RuSi4P4 (P1); r²SCAN; cell parameter a: 4.952 Å; b lattice parameter: 5.653 Å; length of lattice vector c: 6.179 Å
Mg5Pd (P4/mmm); r²SCAN; cell parameter a: 3.235 Å; length of lattice vector c: 11.57 Å
α-PbO2-type germanium dioxide, Co dopant on a Ge site, 1 in 8; r²SCAN; cell parameter a: 4.322 Å; b lattice parameter: 5.354 Å; length of lattice vector c: 4.783 Å; average distance from the impurity site to the 6 nearest atoms: 1.938 Å; per-atom volume change ΔV/V0: 1.066 %
Zr2SnPtS8 (P-3m1), vanadium dopant on a Pt site, 1 in 4; r2SCAN+rVV10; cell parameter a: 3.628 Å; length of lattice vector c: 22.90 Å; average distance from the impurity site to the 6 nearest atoms: 2.429 Å; per-atom volume change ΔV/V0: -0.038 %
Rb3NaW2O8 (P-3m1), P dopant on an O site (2-fold site), 1 in 16; r²SCAN; cell parameter a: 6.180 Å; length of lattice vector c: 8.257 Å; average distance from the dopant site to its nearest neighbor: 2.319 Å; per-atom volume change ΔV/V0: 5.679 %
HPbOI (C2/m); r2SCAN+rVV10; cell parameter a: 12.10 Å; b lattice parameter: 4.191 Å; length of lattice vector c: 7.838 Å
glaserite-type K3ScV2O8, Ba dopant on a K site (12-fold site), 16.7% Ba; r²SCAN; cell parameter a: 5.732 Å; length of lattice vector c: 7.391 Å; average distance from the impurity site to the 12 nearest atoms: 3.095 Å; per-atom volume change ΔV/V0: -1.202 %
PdIn (P6/mmm), Tl substituting for In (site 2 of 2), 1 in 18; r²SCAN; cell parameter a: 5.608 Å; length of lattice vector c: 4.491 Å; average distance from the impurity site to the 6 nearest atoms: 2.803 Å; per-atom volume change ΔV/V0: 0.376 %
Sc2RhIn8 (P4/mmm); PBEsol; cell parameter a: 4.507 Å; length of lattice vector c: 11.71 Å
HfNbO4 (P-42_1m), N dopant on an O site (next to 2 Hf and 1 Nb), 1 in 16; r²SCAN; cell parameter a: 4.819 Å; length of lattice vector c: 6.327 Å; average distance from the impurity site to the 3 nearest atoms: 2.022 Å; per-atom volume change ΔV/V0: 0.072 %
LaPt4CuGa2 (R-3m), Si dopant on a Ga site, 1 in 8; r²SCAN; cell parameter a: 4.239 Å; length of lattice vector c: 26.83 Å; average distance from the impurity site to the 10 nearest atoms: 2.712 Å; per-atom volume change ΔV/V0: -0.342 %
Mo2Si3C5 (Cm); r²SCAN; cell parameter a: 5.695 Å; b lattice parameter: 15.28 Å; length of lattice vector c: 3.179 Å
Ti2Si3Nb2C7 (Cm), W substituting for Nb (site 2 of 2), 1 in 6; r²SCAN; cell parameter a: 5.584 Å; b lattice parameter: 3.224 Å; length of lattice vector c: 19.06 Å; average distance from the impurity site to the 4 nearest atoms: 2.026 Å; per-atom volume change ΔV/V0: -0.566 %
La2Zn5Al3 (C222), Ga dopant on an Al site (5-fold site), 1 in 9; r²SCAN; cell parameter a: 6.107 Å; b lattice parameter: 6.115 Å; length of lattice vector c: 10.63 Å; average distance from the impurity site to the 5 nearest atoms: 2.593 Å; per-atom volume change ΔV/V0: -0.274 %
AuN2Te (P-1); r2SCAN+D3(BJ); cell parameter a: 3.939 Å; b lattice parameter: 6.468 Å; length of lattice vector c: 8.163 Å; ρ: 5.704 g/cc; mean NN distance: 1.851 Å; mean interatomic distance between tellurium and its 3 nearest neighbouring atoms: 2.633 Å
IrPtGe2 (P21/m); r²SCAN; cell parameter a: 5.540 Å; b lattice parameter: 3.691 Å; length of lattice vector c: 6.248 Å; ρ: 13.85 g/cc; mean NN distance: 2.470 Å; angle β between the conventional lattice vectors a and c: 90.48 degrees
InGeTe3 (P-31m), Bi dopant on a Te site, 5.56% Bi; r2SCAN+D3(BJ); cell parameter a: 7.158 Å; length of lattice vector c: 7.248 Å; average distance from the dopant site to its nearest neighbor: 2.712 Å; per-atom volume change ΔV/V0: 0.173 %
CoC6N6H8O2 (C2/m); r2SCAN+rVV10; cell parameter a: 11.85 Å; b lattice parameter: 7.311 Å; length of lattice vector c: 6.361 Å
MnFe3N4 (I-42m); r²SCAN; cell parameter a: 4.195 Å; length of lattice vector c: 8.443 Å
Sc3Ni7B2 (C2/m), Co dopant on a Ni site (site 3 of 3), 1 in 21; PBEsol; cell parameter a: 8.416 Å; b lattice parameter: 4.864 Å; length of lattice vector c: 7.433 Å; average distance from the impurity site to the 2 nearest atoms: 1.981 Å; per-atom volume change ΔV/V0: -0.141 %
Zr2Ni2Ag (P4/mbm), Al dopant on a Ni site, 1 in 12; r²SCAN; cell parameter a: 7.112 Å; length of lattice vector c: 3.302 Å; average distance from the impurity site to the 9 nearest atoms: 2.775 Å; per-atom volume change ΔV/V0: 1.441 %
Sc8C3N (R-3m); r²SCAN; cell parameter a: 6.607 Å; length of lattice vector c: 16.37 Å
TaWMoP3 (P-6m2), Nb dopant on a Ta site (site 1 of 2), 1 in 6; r²SCAN; cell parameter a: 3.257 Å; length of lattice vector c: 19.43 Å; average distance from the impurity site to the 6 nearest atoms: 2.525 Å; per-atom volume change ΔV/V0: 0.061 %
WMn2 (P63/mmc), Mo substituting for Mn (site 1 of 2), 1 in 24; r²SCAN; cell parameter a: 4.704 Å; length of lattice vector c: 7.707 Å; average distance from the impurity site to the 6 nearest atoms: 2.454 Å; per-atom volume change ΔV/V0: 1.449 %
Yb2O2Se (P-3m1); HSE06; cell parameter a: 3.732 Å; length of lattice vector c: 6.669 Å; ρ: 9.437 g/cc; mean NN distance: 2.355 Å; mean interatomic distance between selenium and its 6 nearest neighbouring atoms: 2.908 Å [experiment: a = 3.754 Å (single crystal, 100 K, single-crystal X-ray diffraction)]
Ac2SH4 (R-3m), Br dopant on a S site, 1 in 7; r²SCAN; cell parameter a: 4.205 Å; length of lattice vector c: 23.08 Å; average distance from the impurity site to the 14 nearest atoms: 3.220 Å; per-atom volume change ΔV/V0: 1.000 %
low-temperature monoclinic bismuth phosphate, Si dopant on a P site, 12.5% Si; r²SCAN; cell parameter a: 6.510 Å; b lattice parameter: 7.002 Å; length of lattice vector c: 8.143 Å; average distance from the impurity site to the 4 nearest atoms: 1.633 Å; per-atom volume change ΔV/V0: 0.468 %
fergusonite lanthanum niobate, Pb dopant on a Nb site, 1 in 4; PBEsol; cell parameter a: 7.421 Å; b lattice parameter: 11.48 Å; length of lattice vector c: 5.273 Å; average distance from the impurity site to the 4 nearest atoms: 2.087 Å; per-atom volume change ΔV/V0: 0.960 %
ScSe (scandium monoselenide) (P6_3/mmc), I dopant on a Se site (site 1 of 2), 1 in 16; r²SCAN; cell parameter a: 3.844 Å; length of lattice vector c: 13.00 Å; average distance from the impurity site to the 6 nearest atoms: 2.964 Å; per-atom volume change ΔV/V0: 2.063 %
LiCa2NSe (P4/mmm), Ge dopant on a N site, 1 in 8; r²SCAN; cell parameter a: 4.901 Å; length of lattice vector c: 4.060 Å; average distance from the impurity site to the 2 nearest atoms: 2.327 Å; per-atom volume change ΔV/V0: 5.818 %
Cu2InBS4 (I-4); r²SCAN; cell parameter a: 5.219 Å; length of lattice vector c: 10.26 Å
InSnBi (I4mm); r²SCAN; cell parameter a: 3.674 Å; length of lattice vector c: 12.70 Å; ρ: 8.575 g/cc; mean NN distance: 3.308 Å; minimum interatomic distance: 3.298 Å